La2Ni2Ge (space group Immm) by DFT-r2SCAN -> volume 20 Å³ per atom
Na3SrMnN3 (space group R-3) by DFT-r2SCAN -> volume 15 Å³ per atom
LiZnN (space group F-43m) by r2SCAN+rVV10 -> volume 10 Å³ per atom [experiment: volume 9.67 Å³/atom (diffraction)]
SrMnO2I (space group Cmcm) by r2SCAN+U -> volume 22 Å³ per atom